Calculations on rhombohedral Ga2Bi2BaO7 (R32, #155) with PBEsol (remark: doubtful) yield a reciprocal of the direction-averaged inverse hole effective mass of 1.349 m_0.
Calculations on monoclinic Bi4In2Ba3 (C2/m, #12) with r²SCAN yield a shortest In–X distance (X in the first shell) of 2.972 Å and a longest In–neighbour distance in the first coordination sphere of 3.096 Å.
With PBEsol+D3(BJ), we obtain for monoclinic C4H4O2 (P21, #4) (under 1 GPa pressure) a computed min. direct gap of 3.449 eV.
With HSE06, we obtain for Na5AgAs2 (R-3m) an average volume per atom of 23.8 Å^3/atom.
With HSE06, we obtain for tetragonal AlTl2MgCa (I-4m2, #119) (remark: doubtful: it includes the strain energy of another functional's geometry) a formation energy of -0.16 eV per atom.
Calculations on HfZr7 (Immm) (-1.2% biaxial strain in the (100) plane) with r²SCAN yield an average volume per atom of 22.7 Å^3/atom.
With AM05, we obtain for AlB2-type hafnium diboride (P6/mmm, #191) (remark: without LO-TO splitting) a maximum zone-center phonon frequency (no LO-TO splitting) of 838 cm-1.
Calculations on AgCd2AlTe4 (I-42m) with TPSSh yield an average volume per atom of 33.2 Å^3/atom.
With HSE06, we obtain for rhombohedral sodium hydrogen difluoride (R-3m, #166) a formation energy of -2.34 eV per atom. In experiments on NaHF2 (R-3m), the formation enthalpy is -920.5 kJ/mol, or -2.385 eV/atom (298.15 K, evaluated thermochemical table).
Calculations on 27H-silicon carbide (P3m1, #156) (uniaxial strain ε = +1% along [11-20]) with HSE06 yield a computed E_g of 2.75 eV. Measurements on unstrained SiC (hexagonal, P63mc) find a band gap of 3.26 eV.
With BEEF-vdW, we obtain for 1T'-TaTe2 (C2/m) (at 6 GPa) a DOS within ~0.2 eV of E_F of 0.354 states/eV per atom.
With r²SCAN, we obtain for orthorhombic Cu2AgPTe4 (Aem2, #39) a density ρ of 5.961 g/cm3, an average nearest-neighbor distance ⟨d_NN⟩ of 2.567 Å, a unit-cell parameter a of 8.346 Å, a cell length b of 9.114 Å and a cell length c of 11.37 Å.